| crystal | symmetry | system | observed | functional | remark | static dielectric constant ε0 |
|---|---|---|---|---|---|---|
| BaIn₂S₂Se₂ | Cccm | - | - | PBEsol | - | 10.2 |
| Cs2H6GeO6 | R-3 | - | - | PBEsol | - | 7.1 |
| 3R-copper aluminum oxide | - | +1% biaxial strain in the (10-10) plane | unstrained CuAlO2 (R-3m): static permittivity = 5.5 (single crystal, along c, polarized infrared reflectance) | r2SCAN | - | 9.2 |
| BaSiP₂O₈ | C2/m | -3% uniaxial strain along [010] | - | r2SCAN | - | 7.7 |
| BeAg₂GeS₄ | I4̄ | - | - | PBEsol | - | 10.2 |
| Rb₄SeS₅ | Cm | - | - | r2SCAN | - | 6.9 |
| AcZn₂VN₄ | I4̄2m | - | - | PBEsol | - | 22.8 |
| SrCu₂O₂ | I4₁/amd | -0.8% uniaxial strain along [110] | - | r2SCAN+D4 | - | 13.1 |
| scheelite hafnium germanate | - | +2.4% biaxial strain in the (001) plane, other dimensions held | - | r2SCAN | - | 17.5 |
| LT-zirconium molybdate | - | +2% uniaxial strain along [010], other dimensions held | - | PBEsol | - | 12.2 |
| SrLaAsS | R3m | +3.6% shear strain between [11-20] and [0001] | - | r2SCAN | - | 20.1 |
| KNaLiVTe4 | I-4 | - | - | r2SCAN | doubtful | 13.1 |